First-principles data

Calculations on a neutral Pd-site vacancy (VPd) (site 3 of 5) in ScPd14Au [P4/mmm] (supercell size: 32 atoms, reference: pure elements) with DFT (PBEsol) yield a formation energy E_f of 1.70 eV.

Calculations on a (0001)-oriented Ag2ZrCl6 surface [R-3] (17.5 Å thick) with HSE12s yield a computed Eg of 4.15 eV.

Calculations on Ta substituting for In in wurtzite InAs [P63mc] (12.5% Ta) with HSE06 hybrid DFT (remark: doubtful: the moment doesn't fit the electron count, so bands are partly filled on this k-mesh) yield a computed largest energy gap near the Fermi level of 0.288 eV, a computed energy gap between occupied and unoccupied states of 0.000 eV, a net magnetic moment of the simulation cell (spin only) of 1.746 μB and a largest single-site spin moment (m_max) of 1.078 μB. When InAs (wurtzite, P63mc) is measured, the band gap is 0.44 eV (nanostructure, 300 K, polarized photocurrent spectroscopy).

With HSE06 hybrid DFT, we obtain for a (100)-oriented Ag5F4Br surface [I4/m] (11.7 Å thick) a computed minimum direct band gap of 2.202 eV.

Calculations on a (110)-oriented Hf3Fe2Cu surface [P4/mmm] (8.7 Å thick) with HSE06 hybrid DFT yield a vacuum work function of 4.17 eV.

With DFT (PBEsol), we obtain for ZrNbFe2P2 [Pmn21] a cell volume per atom of 13.0 Å³ per atom.

With r2SCAN meta-GGA, we obtain for a (010)-oriented Y2PtSi surface [Amm2] (9.9 Å thick) a vacuum work function of 3.66 eV.

With HSE06 hybrid DFT, we obtain for a film with its surfaces parallel to the (110) planes of LaCu2 (about 13 Å thick, with germanium in place of the outermost copper) a computed Eg of 0.00 eV.

With DFT (PBEsol), we obtain for the (100) surface of La2Cu2O5 [Pbam] (10.8 Å film) a computed Eg of 0.00 eV.

With PBEsol+D3(BJ), we obtain for a two-dimensional (2D) nanosheet of ordered In0.5Ga0.5Se0.75Te0.25 [Pm] (1 monolayer) (remark: doubtful) a conduction band minimum below the vacuum level of 4.51 eV.

Calculations on CaCO3-IIIb [P-1] with HSE06 hybrid DFT (remark: doubtful: it includes the strain energy of another functional's geometry) yield a ΔEf of -2.35 eV atom⁻¹. As measured, CaCO3 (calcite, R-3c) has a formation enthalpy of -1206.9 kJ/mol.

With HSE06 hybrid DFT, we obtain for a film with its surfaces parallel to the (001) planes of La4GeSb (thickness t ≈ 9 Å (ordered-cell indices), P substitution at the outermost Sb sites) (remark: doubtful) an electronic DOS in a window of about ±0.2 eV centered on the Fermi energy of 1.167 states/eV per atom.